In experiments on CoP3 (Im-3), the volume is 14.33 Å³/atom (diffraction). Calculations on cobalt triphosphide skutterudite with HSE06 yield an average volume per atom of 14 Å^3/atom.
In experiments on BaCO3 (Pnma), the volume is 15.19 Å³/atom (diffraction). Calculations on orthorhombic barium carbonate (Pnma) with vdW-DF2 yield an average volume per atom of 16 Å^3/atom.